Compound; Space group; System; experiment; Functional; Remark; Theoretical least direct gap [eV]
cadmium chromium sulfide thiospinel; -; -; -; HSE06+D3; D3 may have made this false; 2.02
iridium diselenide; Pnma, no. 62; on the r2SCAN structure; -; G₀W₀@r2SCAN; -; 0.88
CsCdInTe3; C2/c, no. 15; -; band gap 1.78 eV (monoclinic); LDA; it relaxed far from the starting structure; 1.22
indium(III) chloride; C2/m, no. 12; -; -; optB88-vdW; -; 3.23
cesium thiocyanate; Pnma, no. 62; -; -; BLYP; it relaxed far from the starting structure; 3.84
2MC-Sb5O7I; -; -; optical gap 3.3 eV (2MC, single crystal, 298 K, optical absorption edge); revPBE+D3; -; 2.53
Cs2MgGe3Se8; P212121; -; band gap 2.04 eV (orthorhombic); HSE06; -; 2.64
SrBi2O6; P-31m, no. 162; on the r2SCAN structure; -; evGW0; -; 3.54
α-potassium bifluoride; -; -; -; HSE06; -; 9.19
strontium magnesium fluoride; P2_1, no. 4; on the r2SCAN structure; -; r2SCAN0; -; 10.34
cadmium chloride; R-3m, no. 166; -; band gap 6.4 eV (single crystal, near-normal-incidence reflectance); B3LYP; it relaxed far from the starting structure; 5.36
inverse spinel magnesium indium sulfide; Imma, no. 74; -; -; PBE0; -; 2.68
orthorhombic arsenic pentoxide; -; -; -; LAK; -; 2.65
BaCu2GeS4; P3121; -; band gap 2.47 eV (powder); HSE06; -; 2.48
Bi2CdS4; C2/m, no. 12; on the r2SCAN+rVV10 structure; -; r2SCANh; -; 2.26
cubic barium zirconate; -; -; smallest direct gap 4.89 eV (cubic perovskite, UV-visible transmittance); optB86b-vdW; -; 3.43